First-principles data

Mg4TiSiO8 in #12, Bi substitutional on Si (Bi_Si), on 1 of 4 sublattice sites
functional: HSE
computed maximum bandgap in the neighbourhood of the Fermi energy: 1.630 eV
computed HOMO-LUMO energy gap ΔE_HL: 1.137 eV
total magnetic moment per cell: 1 Bohr magnetons
largest on-site spin moment: 0.218 Bohr magnetons

GaAlSSe2 in Cc, neutral Al vacancy, 30-atom cell
functional: MS1
remark: doubtful
computed maximum bandgap in the neighbourhood of the Fermi energy: 0.923 eV

Ba5In4S7Te4 in #44
functional: HSE
computed maximum bandgap in the neighbourhood of the Fermi energy: 2.085 eV
computed HOMO-LUMO energy gap ΔE_HL: 2.085 eV
measured: band gap 2.13 eV (optical absorption edge)

Ag4HgGe2S7 in #9, Si substitutional on Ge (Si_Ge) (site 1 of 2), on 1 of 4 sublattice sites
functional: r²SCAN+SOC
computed maximum bandgap in the neighbourhood of the Fermi energy: 0.993 eV
computed HOMO-LUMO energy gap ΔE_HL: 0.993 eV

BeZnS2 in #115, Cl substitutional on S (Cl_S), on 1 of 16 sublattice sites
functional: HSE
computed maximum bandgap in the neighbourhood of the Fermi energy: 3.610 eV
computed HOMO-LUMO energy gap ΔE_HL: 0.000 eV

YLuO3 in #8, Ti substitutional on Lu (Ti_Lu) (site 2 of 3), on 1 of 6 sublattice sites
functional: r²SCAN
remark: doubtful
computed maximum bandgap in the neighbourhood of the Fermi energy: 3.013 eV

Sr4Sn4O11 in Pm, Si substituting for Sn (5-fold site), 1 in 8
functional: GW (G₀W₀@HSE06)
computed maximum bandgap in the neighbourhood of the Fermi energy: 2.938 eV
computed HOMO-LUMO energy gap ΔE_HL: 2.938 eV

Ga2Al2PAs3 in #8, O substitutional on As (O_As) (site 4 of 4), on 1 of 12 sublattice sites
functional: HSE
remark: doubtful: a hybrid seldom loses a moment, so this one has probably kept a false state from its start
computed maximum bandgap in the neighbourhood of the Fermi energy: 0.679 eV
computed HOMO-LUMO energy gap ΔE_HL: 0.000 eV
total magnetic moment per cell: 0.000 Bohr magnetons
largest on-site spin moment: 0.000 Bohr magnetons